GdInNi4 (F-43m, cubic) by r²SCAN → elongation of the Wulff shape 1, flatness of the crystal's equilibrium form 1, Wulff-averaged surface energy 1.677 J/m2, nanoparticle formation energy (size 5 nm) -0.153 eV/atom, ECS sphericity 0.99
Ga7La8O24V (P-1, triclinic) by HSE06 → volumetric mass density 7.14 g/cc, decomposition energy (negative if stable) 13 meV per atom
(5-4-13) NbW8 surface (R-3, rhombohedral) by r²SCAN → E_vac − E_F 4.2 eV
HfMgO3 (R3c, rhombohedral) by G0W0@r2SCAN → calculated smallest vertical QP gap minus fundamental QP gap (G₀W₀ without e–h interaction) 0.02 eV
RbK3Li12Si4O16 (I4/m), (130) surface by r²SCAN → E_vac − E_VBM 4.0 eV
ordered VSe1.5S0.5 (Pm, monoclinic) by r2SCAN+rVV10 → volume 20 Å^3/atom
hexagonal Bi2Ge2Te5 (P-3m1), (0001) surface by r2SCAN+D4 → surface energy per unit area 0.1 J/m2
orthorhombic CrO3Tb by HSE06 (remark: 4f levels left out) → calculated direct band gap 4.50 eV; vs expt.: band gap = 3.27 eV (powder, UV-Vis diffuse reflectance)
AlHfZn (Imma, orthorhombic) by PBEsol → ΔE_f -0.4 eV/atom
Dy3NSe3 (Pnma, orthorhombic) by r2SCAN+D4 → ΔE_f -2.2 eV/atom
SnTaNbO6 (Cm), (010) surface by r²SCAN → surface energy per unit area 0.7 J/m2
(012) Ba24O36Sr11Zn surface (Pm, monoclinic) by r²SCAN → surface energy per unit area 0.6 J/m2
CGaSc2 (P63/mmc, hexagonal) by r2SCAN, harmonic → softest optical mode frequency at the Γ point (r2SCAN, negative for an unstable mode) 64 cm⁻¹, r2SCAN frequency of the highest-lying Γ phonon before the LO-TO correction 539 cm⁻¹, lowest wavenumber of the cell-doubling phonons calculated with r2SCAN (negative if imaginary) -19 cm⁻¹, largest imaginary phonon frequency (r2SCAN, given as negative, 0 if none) -19 cm⁻¹, phonon cutoff frequency from r2SCAN 616 cm⁻¹
(010) GaGeNb surface (Cmcm, orthorhombic) by BEEF-vdW, on RPBE's structures → E_ads(H) from BEEF-vdW 0.14 eV
Ba4Lu6O13 (Iba2, orthorhombic) by DD-r2SCANH with spin-orbit coupling → DD-r²SCANH E_g(min. direct) − E_g(fundamental) 0.00 eV
(001) CaO4Sc2 surface (Pnma, orthorhombic) by r²SCAN (remark: on (001), with the saddle 0.51 eV below the gas) → dissociative adsorption barrier of gas-phase H2O with the functional used in this calculation 0.00 eV
Sm2RuIr3 (P63/mmc) by r²SCAN → volume 18 Å^3/atom
(10-11) Y2Zn17 surface (R-3m, rhombohedral), slab: large by RPBE (remark: relaxed again to a volume 8% larger than its try's) → RPBE adsorption energy of Cl -1.52 eV
Al35As36Co (P-3m1, trigonal) by r²SCAN → volume 18 Å^3/atom
(110) C2F5LaN4Sr3 surface (Cm, monoclinic) by r²SCAN → surface energy per unit area 0.7 J/m2
Ag8Mg16Ga7SbTe32 (I-42m), no spin by HSEsol → ΔE_f -0.7 eV/atom
AsInTe (Pnma, orthorhombic) by r2SCAN+rVV10 → ΔE_f -0.2 eV/atom
(101) AlY2 surface (Pnma, orthorhombic) by r²SCAN (remark: on (101), C next to Y, H to Al and Y) → r2SCAN dissociative adsorption energy of CH4 (adjacent fragments) -0.49 eV
Cu6GaPd12 (R-3, rhombohedral) by r²SCAN → volume 14 Å^3/atom
(013) CuHfSi surface (Pnma, orthorhombic) by r²SCAN → E_vac − E_F 4.2 eV
ordered Mg0.625Hg0.375 (P63/mcm, hexagonal), point defect H_i by r²SCAN → single-atom hydrogen binding energy in the host -0.07 eV, effective volume of one added hydrogen atom 3.1 Å³, change in total cell magnetisation on addition of one hydrogen atom 0.00 μB
O7Tb2Zr2 (Fd-3m, cubic) by r²SCAN (remark: 4f moments left out) → net magnetization 0.0 μ_B/atom
Ti4MoC4 (I4/m), dilute Nb solute by r²SCAN → solution energy of Nb -0.96 eV, enthalpy of solution of Nb at saturation -0.01 eV, lattice volume change per dissolved niobium atom 1.7 Å³
InS3Sc (Cmc21, orthorhombic), gap: HSE06, wavelength: 589, thickness: 500 by r2SCAN with independent particles and HSE06's gap → variation of the optical absorption onset with polarisation 0.24 eV, absorption coefficient at 589 nm 0.00 per μm, theoretical maximum solar cell efficiency for a film 500 nm thick 4.1 %, independent-particle electronic dielectric constant 5.87, Abbe no. 10.7
Cu2SnTe2S (Cmc21) by HSE06+D3 → volume 25 Å^3/atom
(111) GaPtZr6 surface (Pm-3, cubic) by r²SCAN (remark: on (111), S nearest to Zr, H to Ga) → energy barrier for H2S dissociation from the molecularly adsorbed state (r²SCAN) 0.18 eV
CuB31N32 (Imm2) by r2SCAN+rVV10 → largest local moment 0.68 μB, spontaneous magnetization 0.00 T, energy change from FM to the most stable non-FM ordering -5 meV per magnetic atom